Simulation summary

| compound | space group | case | functional | remark | mean atomic volume [Å^3/atom] | experimental value |
|---|---|---|---|---|---|---|
| beta-GaS | P63/mmc | -2.25% biaxial strain in the (0001) plane | PBE+D3 | - | 21.5 | unstrained GaS (P63/mmc): volume 21.57 Å³/atom (diffraction) |
| In2VPO8 | #38 | +2.4% biaxial strain in the (001) plane | rev-vdW-DF2 | - | 13.4 | - |
| Zn4SSe2Te | #25 | - | vdW-DF-cx | - | 23.1 | - |
| CuAu-type NiPt | - | - | MACE-MPA-0 (machine-learned potential) | - | 13.4 | - |
| ScAlO3 perovskite | - | +2.4% biaxial strain in the (001) plane | rigid-ion Morse (force field) | - | 9.8 | unstrained ScAlO3 (Pnma): volume 9.30 Å³/atom (293 K, diffraction) |
| LiOH | #160 | -4.5% uniaxial strain along [0001] | SevenNet-l3i5 (machine-learned potential) | - | 7.9 | unstrained LiOH (P4/nmm): volume 9.08 Å³/atom (diffraction) |
| Ti | Im-3m | at 20 GPa | GGA-PBEsol | - | 14.3 | Ti (Im-3m) at ambient pressure: volume 17.68 Å³/atom (298 K, diffraction) |
| TiO2-II | #60 | - | r²SCAN | - | 10.3 | TiO2 (P42/mnm): volume 10.39 Å³/atom (300 K, diffraction) |
| YAlO3 | #148 | at 2 GPa | GGA-PBEsol | - | 11.1 | YAlO3 (P63/mmc) at ambient pressure: volume 12.34 Å³/atom (diffraction) |
| MoWS4 | #187 | -0.5% biaxial strain in the (0001) plane | GFN1-xTB (tight binding) | doubtful: it relaxed to a cell whose proportions differ from the given one's by over 8% | 17.2 | - |
| Pd5In3 | #55 | - | PET-OMat-S (machine-learned potential) | - | 17.2 | volume 16.35 Å³/atom (diffraction) |
| B2 CoAl | - | - | LDA | - | 11.0 | - |